Formula & Symmetry & Case & Theory & Remark & Result & experiment \\
\hline
cubic barium disilicide & - & -1% isotropic strain within the (111) plane & HSE06 hybrid DFT & - & calculated VBM–CBM gap 0.36 eV & unstrained BaSi2 (Pnma): band gap 1.3 eV \\
Al$_5$NPAs$_3$ & Cm, no. 8 & - & GGA-PBEsol & - & volume 19.2 Å3/atom & - \\
AlRhF$_6$ & R$\bar{3}$, no. 148 & - & r2SCAN+D3(BJ)-ATM & - & volume 11.0 Å3/atom & - \\
Ba$_2$ZnO$_3$ & Immm, no. 71 & - & GGA-PBEsol & - & volume 16.8 Å3/atom & Ba2ZnO3 (C2/c): volume 17.36 Å³/atom (diffraction) \\
CoAu$_2$AgIn & P3m1, no. 156 & - & PET-OMat-S (machine-learned potential) & - & formation energy from the elements 0.12 eV atom⁻¹ & - \\
HfCl2 & R3m & - & BEEF-vdW & - & volume 22.1 Å3/atom & - \\
InAl4P3As2 & R3m & at 4.5 GPa & r2SCAN meta-GGA & - & calculated E$_g$ (direct) 2.415 eV & - \\
FeBi2 & I4/mcm & - & HISS & doubtful & volume 24.6 Å3/atom & - \\